Bi4Cu4S9 (Pnma): calculated and measured properties

Volume: calculated: r²SCAN 21.38 Å³/atom | measured: 21.58 Å³/atom (diffraction)
Density: calculated: r²SCAN 6.3 g/cm³ | measured: 6.238 g/cm³ (single crystal, X-ray density, X-ray diffraction)